DFT results

r2SCAN predicts that Co3GeSe5 (P2/m) has a largest atomic moment of 1.10 μB, a magnetisation of 0.08 T, a size of the spin polarisation at Fermi level of 83 % and a lead of parallel spins over the best other order of 13 meV per magnetic atom.

r²SCAN (on a learned potential's structures, which DFT didn't relax again where its forces were small, with any size correction from that potential's own relaxations) predicts that KMgBO₃ (No. 198) (ion: K, by: vacancy, directions: 1) has a migration barrier for K by vacancies along the easiest path of 0.62 eV.

r2SCAN gives the (301) surface plane of V-phase Ti₄Ni₄Si₇ (without spin polarization) a surface energy of 1.99 J/m².

r²SCAN+rVV10 predicts that ZrTeSe (P3m1) has a bulk modulus of 30 GPa.

r2SCAN predicts that Ag₃F₈ (No. 14) has a formation energy of -1.24 eV per atom.

r²SCAN+DMFT at 600 K with a fixed double counting, paramagnetic gives NbNi₂Se₃ (No. 11) a paramagnet's gap by DMFT of 0.0 eV, a mass enhancement by DMFT of 1.42, an instantaneous local moment by DMFT of 1.684 μB and a lasting local moment by DMFT of 0.19 μB.

r²SCAN+rVV10 predicts that the (001) surface plane of Tl₂S₃ (thallium(III) sulfide) (No. 36) has a surface energy of 0.33 J/m².

r2SCAN gives the (210) surface of MnGe (P213) a surface energy of 1.00 J/m².

r2SCAN gives the (100) surface plane of AuIn₂ (No. 225) a surface energy of 0.75 J/m².

the RPA on the volume (on r²SCAN's orbitals) gives Mg₂GaSbN₄ (No. 31) a volume by the RPA of 12.84 Å³ per atom.

r2SCAN predicts that the (041) surface plane of Zr₂CuGeSi₃ (No. 63) has a work function of 4.83 eV.

r2SCAN gives the (111) surface plane of ZrWTc₂ (No. 225) a surface energy of 3.04 J/m².

r2SCAN gives the (011̄2) surface plane of Ag₆CdF₁₂ (No. 148) a surface energy of 0.34 J/m².

r²SCAN+rVV10 predicts that the (110) surface plane of chalcopyrite copper aluminum disulfide (No. 122) has a surface energy of 0.78 J/m².

HSE06 gives HgCdTeSe (R3m) a calculated least direct gap of 0.40 eV.

r2SCAN predicts that AgZnInTe3 (C222) has a calculated band gap of 0.57 eV.

r2SCAN predicts that the (021) surface plane of CaRh₅As₃ (No. 63) has a surface energy of 1.32 J/m².

r2SCAN predicts that the (211) surface plane of PoO₂ (polonium dioxide) (No. 225) (remark: perhaps lowered by a distortion) has a surface energy of 0.60 J/m².

PBEsol predicts that Fe7Al12 (P-1) has a volume of 13.1 Å³ per atom.

r²SCAN+rVV10 gives the (101̄) surface plane of Tl₂BiSbTe₄ (No. 10) a surface energy of 0.34 J/m².

G₀W₀@r²SCAN predicts that Y₂Te₅O₁₃ (No. 2) has a calculated excess of the least direct gap over the band gap by G0W0, before the exciton of 0.07 eV.

r2SCAN gives Ni₃PtSi₄ (No. 11) a volume of 12.7 Å³ per atom.

In the lab, SrGa2S4 (orthorhombic, Fddd) shows a band gap of 4.4 eV. HSE06 gives SrGa₂S₄ (strontium thiogallate) (No. 66) a calculated band gap of 3.86 eV.

r2SCAN gives RuNbO4 (C2/m) (remark: the magnetic order is undecided) a net magnetic moment of 0.00 μB per atom.

r2SCAN predicts that AgGaMo₂O₈ (No. 15) has a formation energy of -1.85 eV per atom.

r2SCAN gives La₃GdO (No. 221) a shear modulus of 27 GPa and a Young's modulus of 68 GPa.

r2SCAN predicts that GdNi₃Al₉ (No. 155) has a bulk modulus of 113 GPa.

r2SCAN gives FeCo₃Ge (No. 63) a largest atomic moment of 3.02 μB, a magnetisation of 1.54 T, a size of the spin polarisation at Fermi level of 37 % and a lead of parallel spins over the best other order of 111 meV per magnetic atom.

Experimentally, ScMn6Ge6 (P6/mmm) has an ordered moment of 2.12 μB (for Mn, 1.5 K, neutron powder diffraction). r2SCAN gives ScMn₆Ge₆ (No. 191) a largest atomic moment of 2.42 μB, a magnetisation of 0.00 T, a size of the spin polarisation at Fermi level of 0.00 % and a lead of parallel spins over the best other order of -15 meV per magnetic atom.

r²SCAN+rVV10 gives Cs3TbF6 (Fm-3m) (remark: 4f moments left out) a net magnetic moment of 0.00 μB per atom.

r2SCAN predicts that LiIr₃ (No. 194) (without spin polarization) has a density of 18.03 g/cm³, a cohesive energy of 5.70 eV/atom and a states at Fermi level of 1.179 per eV per atom.

r2SCAN predicts that the (110) surface plane of Fe₈Co (No. 139) has a surface energy of 2.57 J/m².